DFT results

compound & symmetry & case & method & remark & volume [Å³/atom] & experiment \\
\hline
Mg2ScTa & Pmm2 & - & PBEsol & - & 20 & - \\
beta-MnO2 & - & - & MACE-MPA-0 (machine-learned potential) & not the ground state & 10 & volume = 9.26 Å³/atom (diffraction) \\
Fe2Co3Ni3 & P-4m2 & -1.6% biaxial strain in the (001) plane & MEAM (force field) & - & 11 & - \\
WMo2N3 & P-3m1 & +2% uniaxial strain along [0001] & PET-OMat-S (machine-learned potential) & - & 10 & - \\
rhombohedral lead zirconium tin oxide (Pb2ZrSnO6) & R3m & under biaxial strain of +0.8% in the (0001) plane & LDA & - & 14 & - \\
orthorhombic HfSiO4 & Pmmm & pressure: 5 GPa & r²SCAN & - & 10 & HfSiO4 (I41/amd) at ambient pressure: volume = 10.73 Å³/atom (diffraction) \\
monoclinic GeSi2N4 & Pm & under biaxial strain of +0.75% in the (100) plane & MACE-MPA-0 (machine-learned potential) & - & 11 & - \\
orthorhombic Ru2CuNi intermetallic & Pmmm & - & PBE & - & 13 & - \\
Ga2NAs & P3m1 & - & PBEsol & - & 17 & - \\
monoclinic niobium arsenide (NbAs2) & C2/m & - & r²SCAN & - & 18 & volume = 18.01 Å³/atom (295 K, diffraction) \\
orthorhombic niobium molybdenum oxide (NbMoO5) & Amm2 & under biaxial strain of -2.25% in the (001) plane & PBEsol & - & 13 & - \\
Mg3GaAlO6 & R3m & +1% uniaxial strain along [0001] & r²SCAN+rVV10 & - & 11 & - \\
tetragonal aluminum tantalum oxide (AlTaO4) & P-4m2 & - & MACE-MPA-0 (machine-learned potential) & - & 10 & AlTaO4 (C2/m): volume = 11.73 Å³/atom (diffraction) \\
rock-salt ScBi & Fm-3m & - & RPBE & - & 28 & - \\
orthorhombic barium strontium titanium oxide (Ba2SrTi3O9) & Pmm2 & uniaxial strain ε = -1% along [100] & SevenNet-l3i5+D3(BJ) (machine-learned potential) & - & 13 & - \\
L12 Rh3Nb & - & - & PBE & - & 15 & volume = 14.34 Å³/atom (diffraction) \\
monoclinic ordered NiSi0.25Ge0.75 & Pm & uniaxial strain ε = +1.5% along [100] & SevenNet-0 (machine-learned potential) & - & 13 & - \\
rhombohedral lead mercury selenide (Pb3HgSe4) & R-3m & - & PET-OMat-S (machine-learned potential) & - & 29 & - \\
hexagonal tungsten vanadium selenide (WVSe4) & P-6m2 & uniaxial strain ε = -0.75% along [1-100] & PBE+D3(BJ) & - & 19 & - \\
rhombohedral lead mercury sulfide (PbHgS2) & R-3m & - & rSCAN & - & 24 & - \\
trigonal Ga4TeSeS2 & P3m1 & under biaxial strain of -1.6% in the (0001) plane & PBE+D3(BJ) & - & 24 & - \\
monoclinic Zn6STe5 & Cm & under biaxial strain of -1% in the (010) plane & PET-MAD-S 1.6+D3(BJ) (machine-learned potential) & - & 26 & - \\
triclinic cesium strontium bromide (CsSrBr3) & P1 & pressure: 2 GPa & PBE & - & 40 & - \\
hexagonal tantalum germanide (TaGe) & P63/mmc & under a pressure of 4 GPa, initially wurtzite-type & PET-OMAD-S (machine-learned potential) & - & 21 & - \\